DFT results

Within HSE06, Cl substituting for B in AlB2-type YB2 (space group P6/mmm) (1 in 16) is found to have a density of states N(E) averaged over approximately EF ± 0.4 eV of 0.220 states/eV per atom.
a Cu4Zr3Sc(110) slab (space group P4/mmm, No. 123) (slab thickness = 4.5 Å) was studied in HSE06, where its computed band-gap energy equals 0.0 eV.
a ZnCd2S3(010) slab (space group Pmn21, No. 31) (slab thickness = 12.1 Å) was studied in r2SCAN, where its EA equals 4.1 eV.
Within PBEsol, Pd10InHgSe2 (space group I4/mmm) is found to have a computed band-gap energy of 0.0 eV.
Within rMGGAC, an O-for-F substitution in TlAgGeF6 (space group P312, No. 149) (16.7% O doping) is found to have a net spin magnetisation per cell of 1 μ_B and a maximum atom-resolved spin moment of 0.476 μ_B.
SnGe2SiTe5S3 (space group P1) was studied in r2SCAN, where its enthalpy of mixing ΔH_mix from the P-4 end members SnGe2SiTe8 and SnGe2SiS8 equals 15.46 meV per atom.
Within PBEsol, the (100) surface of BaSr3Sb2O (space group I4mm) (12.4 Å film) is found to have a surface formation energy of 0.8 J/m2.
RuRhTe4 (space group P21/c) was studied in MACE-MPA-0 (machine-learned potential), where its formation energy equals -0.4 eV/atom.
NiCo2Fe6Mn6 (space group Cm, No. 8) was studied in MACE-MPA-0 (machine-learned potential), where its formation energy equals 0.1 eV/atom.
A Co-for-Cu substitution in Cu2AgPSe4 (space group I-42m, No. 121) (site fraction 1/8) was studied in CAM-B3LYP (remark: doubtful), where its computed largest energy gap near the Fermi level equals 2.998 eV and its computed energy gap between occupied and unoccupied states equals 2.998 eV.
Within HSEsol, a (100) film of AlCu8 (roughly 8 Å in thickness, a {110} face of the cubic parent, outermost copper substituted with cobalt) (remark: doubtful) is found to have a work function Φ of 4.2 eV.
Within HSE06, an IrKS2(11-20) slab (space group P-3m1, No. 164) (slab thickness = 14.7 Å) is found to have a computed Eg (direct) of 1.505 eV.
A sheet of RhTeCl (space group C2/m, No. 12) (1-layer) was studied in r2SCAN+D3(BJ), where its computed Eg (direct) equals 1.397 eV. As measured, bulk RhTeCl (C2/m) has a band gap of 0.7 eV (295 K, transmission EELS excitation onset).
Within HSE12s, CuBaO4 (space group P-1, No. 2) (remark: doubtful) is found to have an electron effective mass m* of 2.26 m0.
A Ge-for-B substitution in CsBC4N4 (space group C2/c, No. 15) (site fraction 1/4) was studied in LDA, where its net spin magnetisation per cell equals 1 μ_B and its maximum atom-resolved spin moment equals 0.348 μ_B.
Within HSE06, a HfBe2(11-20) slab (space group P6/mmm, No. 191) (slab thickness = 7.5 Å) is found to have a computed band-gap energy of 0.0 eV.